Computed values

As measured, BeTe (F-43m) has a band gap of 2.7 eV (zincblende). We ran G₀W₀@r2SCAN on B3 BeTe and found that its computed G₀W₀ gap is 3.27 eV.
When As2Se2S (amorphous) is measured, the optical gap is 1.62 eV (298 K, photon energy where absorption coefficient is about 8 cm-1, optical transmission). We ran G₀W₀@r2SCAN on As2Se2S (space group Pnma) and found that its computed G₀W₀ gap is 1.09 eV.
When Tm2Ti2O7 (space group Fd-3m) is calculated with G₀W₀@r2SCAN (remark: 4f levels left out), the computed G₀W₀ gap is 4.68 eV.
In experiments on HfLi2TeO6 (R3), the band gap is 3.98 eV (powder). We ran G₀W₀@r2SCAN on HfLi2TeO6 (space group R3) and found that its computed G₀W₀ gap is 5.95 eV.
When Y6TeO12 (space group R-3) is calculated with G₀W₀@r2SCAN, the computed G₀W₀ gap is 5.49 eV.
We ran G₀W₀@r2SCAN on Zn3Te2Se (space group Cc) and found that its computed G₀W₀ gap is 2.48 eV.
When GaS2H (space group Pca21) is calculated with G₀W₀@r2SCAN, the computed G₀W₀ gap is 4.15 eV.
When Bi2K4O5 (space group P-1) is calculated with G₀W₀@r2SCAN, the computed G₀W₀ gap is 4.56 eV.
When Hg2Sb3Cl (space group C2/c) (atoms: as cut) is calculated with G₀W₀@r2SCAN, the computed G₀W₀ gap is 1.11 eV.
In the lab, Ga2SrO4 (phase not stated) shows an optical gap of 4.7 eV (optical absorption). We ran G₀W₀@r2SCAN on Ga2SrO4 (space group P6322) and found that its computed G₀W₀ gap is 5.27 eV.
When AlKF4 (space group P21/m) (atoms: as cut) is calculated with G₀W₀@r2SCAN, the computed G₀W₀ gap is 12.42 eV.
We ran G₀W₀@r2SCAN on double perovskite MoCaBa2O6 and found that its computed G₀W₀ gap is 3.89 eV.
We ran G₀W₀@r2SCAN on Dy3NTe3 (space group P21/c) (remark: 4f levels left out) and found that its computed G₀W₀ gap is 2.18 eV.
When pyroxene-type GaBiO3 is calculated with G₀W₀@r2SCAN, the computed G₀W₀ gap is 3.51 eV.
When W4Sr7O19 (space group C2/m) is calculated with G₀W₀@r2SCAN, the computed G₀W₀ gap is 4.72 eV.
When WSc2Ba3O9 (space group P-3m1) is calculated with G₀W₀@r2SCAN, the computed G₀W₀ gap is 4.38 eV.